crystal; symmetry; case; method; remark; calculated band gap [eV]; expt.
AlB3N2P2; Imm2; -; PBE0@PBE; -; 2.62; -
ZnSnBi2; R3m; -; PBEsol; -; 0.00; -
NaMnH3; Pm-3m, cubic; ε_biax = +1.5% in the (111) plane, all other strains zero; MS2; not the ground state; 1.25; -
Ge3Si3N8; P-6; -; PBEsol; -; 2.82; -
Pb3CdSe4; R-3m; -; B3LYP; -; 1.27; -
ZrTaCSi; R3m, rhombohedral; -; WC; -; 0.00; -
SnZr3S2Se6; Pm, monoclinic; -; HSE03; -; 0.00; -
ordered TiTa0.5Nb1.5N3; Cm, monoclinic; (100) plane strained biaxially by +1.2%; PBE; -; 0.00; -
InAl3O6; Cm; on the lattice of GaAl3O6; PBEsol; -; 2.83; -
InGa2N3; P63mc, hexagonal; +2% strain applied along the [11-20] axis; PBEsol; -; 0.51; -
PdNiSn2; Pmc21, orthorhombic; +3% strain applied along the [010] axis; PBEsol; -; 0.00; -
Nb2O5; I4/mmm, tetragonal; -; PBE; -; 1.04; Nb2O5 (phase not stated): band gap 3.4 eV (n-type)
In6AlP4As3; R3m, rhombohedral; -; r2SCAN; -; 0.70; -
SeCl4; P212121, orthorhombic; -; HSE06; -; 3.22; -
hexagonal LaCl3; P63/m; -; PBEsol; -; 4.39; optical gap 6.53 eV (10 K, luminescence excitation spectrum)
CdZn2S3; P3m1, trigonal; (0001) plane strained biaxially by +2.4%; PBE0; -; 3.09; -
wurtzite ZnO; P63mc; -1.6% biaxial strain in the (0001) plane; PBEsol; -; 0.68; unstrained ZnO (P63mc): band gap 3.4 eV (0 K)
AcCl3; P63/m; -; HSE06; -; 6.38; -
CsAgO; I4/mmm; -; HSE06@PBE; -; 2.90; -
CSn3O8; R3m, rhombohedral; -; HSEsol; -; 2.01; -
W6CdPbSe6; P-6, hexagonal; -; HSE03; doubtful: the step to a band edge, which was taken from another method's bands, may not hold here; 0.00; -
tetragonal ZrO2; -; +3% strain applied along the [110] axis; PBE0@PBE; -; 6.49; unstrained ZrO2 (tetragonal, P42/nmc): band gap 5.8 eV
ordered TiVSi1.5Ge0.5; Pm, monoclinic; +2% strain along the [010] axis, no transverse cell relaxation; PBE; -; 0.00; -
ilmenite-type LiNbO3; -; -; PBEsol; -; 3.97; LiNbO3 (R3c): optical gap 3.9 eV (single crystal, 298 K, approximate, absorption edge near 320 nm, undoped, unreduced)
YTaBr7Cl; P1; -1.2% biaxial strain in the (100) plane; HSE06; -; 2.47; -
LaY; P63/mmc, hexagonal; 4 GPa; SCAN; -; 0.00; LaY (phase not stated) at ambient pressure: band gap 0 eV (a metal, no gap)
Pb2CO3Br2; P4/mbm; -; HSE06@PBE; -; 3.74; -
ordered Mg0.25Zn0.75O; Pmm2, orthorhombic; (001) plane strained biaxially by -1%; LAK; -; 1.92; Mg0.25Zn0.75O (alloy, wurtzite, P63mc): band gap 3.8 eV (film, 300 K, optical absorption)
VSn3S4Se4; P-3m1; -3% uniaxial strain along [1-100], other dimensions held; PBE+D3(BJ); -; 0.00; -
KOs2S6; Fd-3m, cubic; 4 GPa; PBE; -; 0.00; -
ordered Mg0.5Zn0.5Se; P3m1, trigonal; (0001) plane strained biaxially by +2.4%; GW (G0W0 from PBE); -; 2.43; -
K5CuSe3; P-62m; -; HSE06; -; 1.62; -